Computed values

Zr2MoAu in Fm-3m, no. 225 | HSE12s | lowest optical phonon frequency at Γ (imaginary shown as negative) 128.2 cm^-1
BiSb3SeTe5 in Pm, no. 6, on the lattice of InSb3SeTe5 | HSE06+D3(BJ) | calculated Eg^dir 0.149 eV
NiMn in Pmmn | HISS | D(E) averaged from about 0.4 eV below to about 0.4 eV above EF 0.652 states/eV per atom
Sc2AuIn in P4/mmm, no. 123 | hybrid DFT (HSE06) | bulk elastic modulus 88 GPa
Mg2NaInSe4 in Cm, no. 8 | DFT (PBEsol) | calculated VBM–CBM gap 0.96 eV
potassium hexafluoroarsenate(V) in R-3, no. 148, -1.5% uniaxial strain along [0001] | DFT (PBEsol) | atomic volume 14.5 Å3/atom [experiment: unstrained KAsF6 (R-3): volume 14.17 Å³/atom (291 K, diffraction)]
Nb3Ta4Mo in P4/mmm | DFT (r2SCAN) | D(E) averaged from about 0.2 eV below to about 0.2 eV above EF 1.211 states/eV per atom
HfSH2 in Pmn21 | hybrid DFT (HSE06) | lowest optical phonon frequency at Γ (imaginary shown as negative) 99.62 cm^-1
Sr2AgZn in Amm2, no. 38 | PET-OMAD-S (machine-learned potential) | formation energy per atom -0.21 eV atom⁻¹
CuPSe in Pmn21 | HISS | atomic volume 17.8 Å3/atom
SnB2O3F2 in P31m, no. 157 | vdW-DF2 (remark: without LO-TO splitting) | highest Γ-point phonon frequency 935 cm^-1
OsCuAl in P4/nmm, no. 129 | hybrid DFT (HSE06) | calculated VBM–CBM gap 0.00 eV
SnSiS2Se2 in C2, no. 5 | DFT (PBEsol) | calculated Eg^dir 1.669 eV
Ni3Sn in I4/mmm, no. 139 | DFT (r2SCAN) | atomic volume 12.6 Å3/atom [experiment: Ni3Sn (Fm-3m): volume 13.37 Å³/atom (diffraction)]
YNbS4 in I41/a | DFT (r2SCAN) | electron effective mass m* 1.13 m_e
CrRh4 in I4/m, no. 87, +1% uniaxial strain along [100], other dimensions held | WC | net magnetic moment μ 0.33 Bohr magnetons per atom
Na2LaO6I in R-3, no. 148, +1% biaxial strain in the (11-20) plane | hybrid DFT (HSE06) | calculated Eg^dir 4.494 eV
MoRu7 in P-6m2, no. 187 | DFT (r2SCAN) | phonon contribution to the basal-plane electrical resistivity at 300 K 11.50 μΩ-cm | phonon-limited electrical resistivity ρc at 300 K 15.21 μΩ-cm | electron-phonon coupling constant λ 0.645 | average distance an electron travels between collisions at 300 K 5.714 nm
LaYNi8Ge2 in Immm | DFT (PBEsol) | atomic volume 13.9 Å3/atom
Ag3AuTeSe in Cm | HSE06+D3(BJ) (remark: doubtful: it includes the strain energy of another functional's geometry) | formation energy per atom 0.00 eV atom⁻¹
Ba2SrO3 in Immm, no. 71 | r2SCAN+D4 | electron effective mass m* 0.51 m_e
Li2RaGeSe4 in I-42m, no. 121, +1.6% biaxial strain in the (001) plane, other dimensions held | LDA+SOC | calculated Eg^dir 1.407 eV
FeCu2Zn4 in I4/mmm | PBEsol+SOC | net magnetic moment μ 0.30 Bohr magnetons per atom
Y2Cu6B in Fm-3m, no. 225 | DFT (PBEsol) | D(E) averaged from about 0.2 eV below to about 0.2 eV above EF 0.679 states/eV per atom